Simulation summary

Task: estimate the r2SCAN result for Heusler Co$_{2}$MnSi in Fm$\bar{3}$m.
Answer: bulk modulus B$_{0}$ 238 GPa

Q: What does r2SCAN give for Ti$_{2}$WN$_{2}$ in P4/nmm?
A: The bulk modulus B$_{0}$ is 291 GPa.

Q: What does r²SCAN+rVV10 give for Ag$_{2}$PbCdTe$_{4}$ in I$\bar{4}$?
A: The bulk modulus B$_{0}$ is 42 GPa.

Q: What does r2SCAN give for BaB6 in Pm-3m?
A: The bulk modulus B$_{0}$ is 150 GPa.

Q: What does r2SCAN give for calcium difluoride in I4$_{1}$/amd?
A: The bulk modulus B$_{0}$ is 58 GPa.
In experiments on CaF2 (Fm-3m), the bulk modulus is 82.74 GPa.

Task: estimate the r2SCAN result for orthorhombic perovskite barium zirconium trisulfide.
Answer: bulk modulus B$_{0}$ 54 GPa

Task: estimate the r2SCAN result for Ba$_{3}$P$_{2}$F$_{4}$ in C222$_{1}$.
Answer: bulk modulus B$_{0}$ 49 GPa

Task: estimate the r2SCAN result for CoNi$_{6}$Pd in Fm$\bar{3}$m.
Answer: bulk modulus B$_{0}$ 193 GPa

Q: What does r²SCAN+U give for Li$_{3}$MnAl$_{3}$O$_{7}$ in Cm?
A: The bulk modulus B$_{0}$ is 156 GPa.

Q: What does PBEsol give for HfNbO4 in I41md?
A: The bulk modulus B$_{0}$ is 227 GPa.

Q: What does r2SCAN give for KNbTe2 in R-3m?
A: The bulk modulus B$_{0}$ is 34 GPa.

Q: What does r²SCAN+rVV10 give for CsGaO$_{2}$ in I$\bar{4}$2d?
A: The bulk modulus B$_{0}$ is 77 GPa.

Task: estimate the r2SCAN result for ZnGa2S4 in I-42d.
Answer: bulk modulus B$_{0}$ 54 GPa

Q: What does r2SCAN give for Co$_{3}$Cu$_{2}$H$_{3}$ in I4/mmm?
A: The bulk modulus B$_{0}$ is 161 GPa.

Q: What does r²SCAN+rVV10 give for kawazulite (Bi$_{2}$Te$_{2}$Se)?
A: The bulk modulus B$_{0}$ is 30 GPa.
When Bi2Te2Se (alloy, R-3m) is measured, the bulk modulus is 38.3 GPa (synchrotron powder diffraction).

Task: estimate the r²SCAN+U result for MnTiIrO$_{6}$ in P4$_{2}$nm.
Answer: bulk modulus B$_{0}$ 243 GPa

Q: What does r²SCAN+rVV10 give for H2Si3CO5 in Fmm2?
A: The bulk modulus B$_{0}$ is 26 GPa.

Q: What does r²SCAN+U give for GaV$_{2}$O$_{4}$ in I4$_{1}$/amd?
A: The bulk modulus B$_{0}$ is 207 GPa.

Q: What does r²SCAN+rVV10 give for Ca$_{6}$ScBi$_{3}$N$_{2}$ in I4/mmm (non-spin-polarized)?
A: The bulk modulus B$_{0}$ is 54 GPa.

Q: What does r2SCAN give for Sc3MoN4 in C2?
A: The bulk modulus B$_{0}$ is 227 GPa.

Task: estimate the r2SCAN result for NbCoPd$_{4}$ in Amm2.
Answer: bulk modulus B$_{0}$ 192 GPa

Q: What does r²SCAN+U give for CuMnSbO$_{4}$F$_{2}$ in Pna2$_{1}$?
A: The bulk modulus B$_{0}$ is 162 GPa.

Q: What does r2SCAN give for Sc$_{3}$Rh$_{3}$SiP$_{2}$ in P$\bar{6}$2m?
A: The bulk modulus B$_{0}$ is 174 GPa.

Task: estimate the r²SCAN+U+rVV10 result for Ba$_{4}$YZnRuMoO$_{12}$ in Pmmn.
Answer: bulk modulus B$_{0}$ 147 GPa